First-principles data

## trigonal PbWF6 [P312]
PBEsol results
density of states within about 0.2 eV of the Fermi level: 1.702 states/eV per atom
shear modulus (Hill average): 7.09 GPa
Young's modulus (Hill average): 19.43 GPa
elastic constant C11: 26.23 GPa
elastic constant C12: 19.07 GPa
elastic constant C13: 27.98 GPa

## gamma′-Ni3Al [Pm-3m], +2% uniaxial strain along [001]
LDA results
density of states within about 0.2 eV of the Fermi level: 1.083 states/eV per atom
mean Fermi velocity: 2.187 10⁵ m/s
spin polarisation near the Fermi level: -15.06 %
largest spin moment on one atom: 0.115 μB
energy relative to the unstrained cell: 1.964 meV/atom
uniaxial stress, positive in tension: 3.018 GPa
lab value: unstrained Ni3Al (cubic Cu3Au type (L1_2), Pm-3m): ordered moment = 0.075 μB (for Ni, magnetisation)